DFT results

We ran GW (G0W0 from HSE06) on hexagonal NaAlSbH [P63mc] and found that its computed band gap is 2.75 eV.
When tetragonal Nb2PtPd [I4/mmm] (at the lattice parameters of Nb2PtNi) is calculated with HSE06 hybrid DFT, the computed band gap is 0.00 eV.
We ran HSE06 hybrid DFT on tetragonal KIF [I4/mmm] and found that its lowest optical phonon at the zone centre (negative if imaginary) is 49.22 cm⁻¹.
When tetragonal BeAg2TiSe4 [I-4] (under 2 GPa pressure) is calculated with SevenNet-0 (machine-learned potential) (remark: without LO-TO splitting), the highest zone-center phonon frequency is 469 cm-1.
We ran SCAN+rVV10 on FeNi3Al4 [P4/mmm] (-2.4% biaxial strain in the (100) plane) and found that its volume is 11.3 Å³/atom.
When hexagonal NiIr5 [P-6m2] is calculated with HSE06 hybrid DFT (remark: doubtful: it includes the strain energy of another functional's geometry), the formation energy is 0.15 eV/atom.
When chalcopyrite silver gallium sulfide [I-42d] is calculated with r2SCAN meta-GGA, the formation energy is -0.64 eV/atom. When it is measured, the formation enthalpy is -302.8 kJ/mol (298 K, EMF).
When orthorhombic K2CaH3F [Immm] (+1% equibiaxial strain in (001)) is calculated with HSE06 hybrid DFT, the lowest optical phonon at the zone centre (negative if imaginary) is 58.14 cm⁻¹.
When rhombohedral ZrAs (zirconium monoarsenide) [R3m] is calculated with LAK, the computed band gap is 0.00 eV. As measured, ZrAs (P63/mmc) has a band gap of 0 eV (metallic, no gap).
We ran rSCAN on trigonal TaSi5C6 [P3m1] and found that its density of states within about 0.4 eV of the Fermi level is 0.173 states/eV per atom.
When orthorhombic La2GaTe [Cmcm] is calculated with BEEF-vdW, the volume is 31.9 Å³/atom.
We ran BEEF-vdW on ZrCo3B [Pm-3m] (remark: doubtful: the average over energy may be far from the value at the Fermi level itself, and can even change the other way) and found that its density of states within about 0.2 eV of the Fermi level is 0.250 states/eV per atom.